{"compound": "Ge9SnSi2", "space_group": "Cm", "method": "r²SCAN", "formation energy [eV/atom]": 0.05}
{"compound": "o-HfO2(100) surface", "space_group": "Pca21, No. 29", "system": "5.3 Å thick layer", "method": "PBE", "electron affinity [eV]": 3.22, "expt.": "HfO2 (phase not stated): electron affinity 2.7 eV"}
{"compound": "ordered TiGe0.5Si1.5", "space_group": "P2/c, No. 13", "system": "niobium substitutional on titanium (14-fold site), doped with 25% niobium", "method": "PBEsol", "density of states within about 0.4 eV of the Fermi level [states/eV per atom]": 0.290}
{"compound": "Y3InAlN5", "space_group": "Imm2, No. 44", "method": "r²SCAN", "formation energy [eV/atom]": -1.31}
{"compound": "ordered Zr0.5Ti0.5Si2(010) surface", "space_group": "Amm2, No. 38", "system": "3.6 Å thick layer", "method": "PBEsol", "surface energy [J/m2]": 2.24}
{"compound": "alpha-GeSe", "system": "freestanding sheet, number of layers: 1", "method": "LDA", "ionization energy [eV]": 4.81, "expt.": "GeSe (orthorhombic (GeS-type, Pnma)): ionisation energy 5.47 eV (photoemission)"}
{"compound": "Sr2ZrTiO6(100) surface", "space_group": "I4/m, No. 87", "system": "11.2 Å thick layer", "method": "PBEsol", "mean distance to the nearest neighbour [Å]": 2.045, "distance between the film's outermost nuclei [Å]": 10.42, "shortest distance between two atoms [Å]": 1.765}
{"compound": "ScTaRu2(110) surface", "space_group": "Fm-3m, No. 225", "system": "4.4 Å thick layer", "method": "LDA", "remark": "doubtful", "density of states at the Fermi level [states/eV per atom]": 0.490}
{"compound": "Sn2ZrPtS4Se4", "system": "freestanding sheet", "method": "HSE06@PBE", "calculated band gap [eV]": 1.07}
{"compound": "ordered Hf0.5Zr0.5O2", "space_group": "I41/a, No. 88", "system": "neutral oxygen interstitial, 24-site supercell, all Δμ = 0 relative to the elemental phases", "method": "SevenNet-0 (machine-learned potential)", "formation energy [eV]": 1.92}
{"compound": "rock-salt SiC", "space_group": "Fm-3m", "method": "PBE", "lattice constant a [Å]": 4.056, "density [g/cm³]": 3.991, "mean distance to the nearest neighbour [Å]": 2.028, "mean distance from Si to its 6 nearest neighbours [Å]": 2.028, "expt.": "SiC (alpha, P63mc): density 3.15 g/cm³ (single crystal, whisker, from specific gravity)"}
{"compound": "Li2CdPb", "space_group": "Fm-3m, No. 225", "system": "gold substitutional on cadmium, substitution level 1/8", "method": "PBE", "remark": "doubtful", "density of states within about 0.4 eV of the Fermi level [states/eV per atom]": 0.295}
{"compound": "SrAl4(100) surface", "space_group": "I4/mmm, No. 139", "system": "8.8 Å thick layer", "method": "r²SCAN", "work function [eV]": 3.75, "expt.": "SrAl4 (body-centred tetragonal, I4/mmm): work function 3.05 eV (film, (001) face, UPS secondary electron cutoff)"}
{"compound": "Y4AsPSe3", "space_group": "P-6m2", "method": "TPSS", "formation energy [eV/atom]": -1.50}
{"compound": "tungstenite (WS2)", "space_group": "P63/mmc, No. 194", "system": "freestanding sheet, 3 ML", "method": "vdW-DF2", "electron affinity [eV]": 4.62, "expt.": "WS2 (R3m): electron affinity 3.62 eV (film, 1 layer, inverse photoemission with UPS)"}
{"compound": "In2GaP2Sb(11-20) surface", "space_group": "P3m1, No. 156", "system": "4.3 Å thick layer", "method": "r²SCAN", "ionization energy [eV]": 5.47}